Calculated properties

Ge2AsP in P63mc
functional: r2SCAN+rVV10
theoretical energy band gap: 0.00 eV

Gd$_{2}$TiO$_{5}$ in Pnma
functional: HSE06
theoretical energy band gap: 5.14 eV

Cs$_{4}$Te$_{3}$S$_{3}$ in P2$_{1}$
functional: DD-RSH-CAM with spin-orbit coupling
theoretical energy band gap: 2.10 eV

GaTeCl in Pnnm
functional: HSE06+D3
theoretical energy band gap: 3.03 eV

SrLa2C6 in P21/c
functional: HSE06
theoretical energy band gap: 1.68 eV

SrHfV$_{2}$WO$_{11}$ in Cc
functional: DD-RSH-CAM with spin-orbit coupling
theoretical energy band gap: 5.76 eV

delafossite-type CuTaN$_{2}$
functional: r2SCAN+rVV10
theoretical energy band gap: 0.72 eV
measured: band gap 1.5 eV (delafossite, powder, diffuse reflectance)

cassiterite (SnO$_{2}$)
functional: r2SCANh
theoretical energy band gap: 2.79 eV
measured: band gap 3.5 eV (n-type electrode)

CaSnSCl$_{2}$ in Imm2
functional: r2SCAN+rVV10
theoretical energy band gap: 2.55 eV

BaCu3S3 in Pm-3n
functional: HSE06
theoretical energy band gap: 0.00 eV

KTaS2 in P63/mmc
functional: DD-r2SCANH with spin-orbit coupling
theoretical energy band gap: 1.28 eV

Sr4GeSiB4O14 in P-4
functional: HSE06
theoretical energy band gap: 6.35 eV

Cu$_{2}$ZnIn$_{2}$S$_{5}$ in Cm
functional: HSE06
theoretical energy band gap: 1.19 eV

LiRuO$_{2}$ in Fd$\bar{3}$m
functional: SCAN
theoretical energy band gap: 0.00 eV

ZnPCl in P63/mmc
functional: r2SCANh
theoretical energy band gap: 0.87 eV

GdB$_{3}$O$_{6}$ in P$\bar{6}$c2
functional: HSE06
theoretical energy band gap: 5.89 eV

Mn$_{2}$Be$_{6}$SnAs$_{6}$ in P$\bar{3}$1m
functional: HSE06
theoretical energy band gap: 0.60 eV

Ba2InNpS6 in P21/c
functional: HSE06
theoretical energy band gap: 1.03 eV

Sb12SiO20 in I23
functional: r2SCANh
theoretical energy band gap: 3.38 eV

Ca$_{8}$Cr$_{3}$IrV$_{4}$O$_{24}$ in P$\bar{1}$
functional: r2SCAN+U
theoretical energy band gap: 0.64 eV

Sn$_{2}$Ta$_{2}$O$_{9}$ in P2/m
functional: HSE06
theoretical energy band gap: 3.69 eV

Tl$_{2}$SrTe$_{2}$ in R$\bar{3}$m
functional: HSE06
theoretical energy band gap: 1.49 eV

MgTe in R$\bar{3}$m
functional: r2SCAN+rVV10
theoretical energy band gap: 1.69 eV
measured: MgTe (phase not stated): band gap 3.49 eV

LiAlW$_{4}$Si$_{7}$N$_{16}$ in R$\bar{3}$m
functional: HSE06
theoretical energy band gap: 2.44 eV

Cs4GeSe4 in P-43n
functional: HSE06
theoretical energy band gap: 3.05 eV

NOF$_{3}$ in P$\bar{3}$m1
functional: r2SCAN+rVV10
theoretical energy band gap: 5.74 eV

Ta9Co8CuGa2Ge7 in I-4m2
functional: HSE06
theoretical energy band gap: 0.63 eV

Mg$_{12}$Se$_{2}$S$_{21}$ in P3
functional: HSE06
theoretical energy band gap: 3.47 eV

Ba$_{4}$PtTe in R$\bar{3}$m
functional: r2SCAN+rVV10
theoretical energy band gap: 0.00 eV

PtGa2GeS4 in P1
functional: HSE06
theoretical energy band gap: 1.96 eV

(As$_{2}$)(S$_{6}$)$_{2}$(As$_{4}$O$_{6}$)$_{2}$ in R$\bar{3}$m
functional: HSE06+D3
theoretical energy band gap: 2.87 eV

MgGa$_{2}$SiN$_{4}$ in Pmn2$_{1}$
functional: HSE06
theoretical energy band gap: 4.45 eV